First-principles data

rock-salt NaBr ((111) plane strained biaxially by +1.5%) was studied in GGA-PBE, where its lattice constant a equals 6.058 Å, its density equals 3.075 g/cm³, its mean distance to the nearest neighbour equals 3.029 Å, its shortest distance from Na to its first shell of neighbours equals 3.029 Å, its longest distance from Na to its first shell of neighbours equals 3.029 Å and its strain normal to the (111) plane equals -1.246 %. When unstrained NaBr (rock salt, Fm-3m) is measured, a = 5.973 Å and the density is 3.203 g/cm³ (298 K, X-ray density).

Cu3Au-type Rh3Hf (under 20 GPa) was studied in LDA, where its density of states within about 0.2 eV of the Fermi level equals 0.769 states/eV per atom and its mean Fermi velocity equals 4.837 10⁵ m/s.

Within PET-OMAD-S+D3(BJ) (machine-learned potential), ordered Ge1.5Si1.5N4 (space group Pm) (-1% uniaxial strain parallel to [001]) is found to have an energy relative to the unstrained cell of 0.772 meV/atom and a uniaxial stress, positive in tension of -2.205 GPa.

1T-TiSe2 (space group P-3m1) (under 2 GPa) was studied in vdW-DF-C09, where its lowest optical phonon at the zone centre (negative if imaginary) equals 139.0 cm⁻¹.

SrAl2HfO6 (space group P4/mmm) was studied in r²SCAN, where its electron effective mass equals 0.60 m_e.

Within GGA-PBEsol, MoHfN2 (space group P-3m1) is found to have a mean Fermi velocity of 3.779 10⁵ m/s.

CsKMgS2 (space group P-4m2) was studied in PET-OMAD-S (machine-learned potential), where its formation energy equals -0.88 eV/atom.

TaWGe2Si2 (space group P4mm) was studied in PET-MAD-S 1.6 (machine-learned potential), where its bulk modulus equals 167 GPa.

MnMg2B6 (space group C2/m) was studied in GGA-PBEsol, where its density of states within about 0.2 eV of the Fermi level equals 0.269 states/eV per atom, its spin polarisation near the Fermi level equals 5.32 % and its largest spin moment on one atom equals 3.125 μB.

NiSn (space group Pm-3m) was studied in GGA-PBEsol, where its density of states within about 0.2 eV of the Fermi level equals 0.554 states/eV per atom, its mean Fermi velocity equals 6.024 10⁵ m/s, its elastic constant C11 equals 149.1 GPa, its elastic constant C12 equals 110.7 GPa and its elastic constant C44 equals -0.46 GPa.

rock-salt TiN (space group Fm-3m) ((001) plane strained biaxially by +1.2%) was studied in MEAM (force field), where its energy relative to the unstrained cell equals 5.698 meV/atom and its mean in-plane stress, positive in tension equals 7.699 GPa.

WMoS2Se2 (space group P-6m2) ((0001) plane strained biaxially by +1.5%) was studied in GFN1-xTB (tight binding), where its hole mass (harmonic mean over directions) equals 0.999 m_e, its energy relative to the unstrained cell equals 4.828 meV/atom and its mean in-plane stress, positive in tension equals 2.769 GPa.

Within GGA-PBEsol, ZnNa6Sb2 (space group C2/m) is found to have a formation energy of -0.25 eV/atom.

Within LDA, NaLaS2 (space group R-3m) (on the lattice of NaLuS2) is found to have a theoretical smallest direct gap of 2.069 eV.

Within PET-OMAD-S (machine-learned potential), TiNbSr2O6 (space group P4/mmm) ((001) plane strained biaxially by +1.5%) is found to have an energy relative to the unstrained cell of 6.635 meV/atom and a mean in-plane stress, positive in tension of 5.491 GPa.

Within MEAM (force field), Co7Mn (space group P4/mmm) ((001) plane strained biaxially by +1.2%) is found to have an energy relative to the unstrained cell of 2.377 meV/atom and a mean in-plane stress, positive in tension of 2.808 GPa.

Within PET-OMat-S (machine-learned potential), NiRuGe4 (space group R-3m) is found to have a lowest optical phonon at the zone centre (negative if imaginary) of 59.14 cm⁻¹.

Within GGA-PBE, Ta2LiRbO6 (space group Amm2) is found to have a theoretical smallest direct gap of 2.889 eV.

Within SevenNet-l3i5 (machine-learned potential), gamma-MgH2 ((001) plane strained biaxially by -1%) is found to have a volume of 9.9 Å³/atom. As measured, unstrained MgH2 (P42/mnm) has a volume of 10.27 Å³/atom (diffraction).

Within GGA-PBEsol, Au3Ni5 (space group I4/mmm) (remark: doubtful: it includes the strain energy of another functional's geometry) is found to have a formation energy of 0.15 eV/atom.

Within GW (G₀W₀@LDA), B1 RbCl (under 4.5 GPa) is found to have a theoretical band gap of 8.20 eV. In experiments on RbCl (Fm-3m) at ambient pressure, the band gap is 8.3 eV.

Within GLLB-SC, AlGaIn2As4 (space group Cm) (shear strain of +4.5% between the [100] and [010] directions) is found to have a theoretical band gap of 0.38 eV.

Within GGA-PBE, CdGeN2 (space group P3m1) is found to have a lowest optical phonon at the zone centre (negative if imaginary) of 83.25 cm⁻¹.

Na3As-type Rb3Sb (-4.5% uniaxial strain parallel to [1-100]) was studied in GGA-PBEsol, where its mean transverse strain equals 1.332 %.

Within PET-OMat-S (machine-learned potential), AlCrTaC (space group P-3m1) (under 15 GPa) is found to have a volume of 12.0 Å³/atom.

Within GGA-PBEsol, Ni5Co3Si3Ge (space group Pm) (shear strain of +1.12% between the [001] and [100] directions) is found to have a mean distance to the nearest neighbour of 2.304 Å, a shortest distance from Ge to its first shell of neighbours of 2.330 Å and a longest distance from Ge to its first shell of neighbours of 2.646 Å.

Within PET-OMat-S+D3(BJ) (machine-learned potential), ordered ZnSe0.5Te0.5 (space group Pm) ((001) plane strained biaxially by -0.75%) is found to have a volume of 25.1 Å³/atom.

Within HSE06@PBE, a sheet of SnGeBi4Te8 (+2.4% biaxial strain in its plane) is found to have a theoretical band gap of 0.86 eV.

ordered MoS1.5Se0.5 (space group Pmn21) ((010) plane strained biaxially by -1.5%) was studied in PBE+D3(BJ), where its lattice constant a equals 3.132 Å, its lattice constant b equals 12.36 Å, its lattice constant c equals 5.418 Å, its density equals 5.814 g/cm³, its mean distance to the nearest neighbour equals 2.410 Å and its shortest distance from Mo to its first shell of neighbours equals 2.382 Å.

MoGeSi (space group I4mm) was studied in RPBE, where its mean Fermi velocity equals 4.123 10⁵ m/s.

HfGeSi4N8 (space group Pm) was studied in HSE06@PBE, where its theoretical smallest direct gap equals 4.202 eV.

Within PET-MAD-S 1.6 (machine-learned potential), Nb3V2CN4 (space group Amm2) (remark: without LO-TO splitting) is found to have a highest zone-center phonon of 639 cm-1.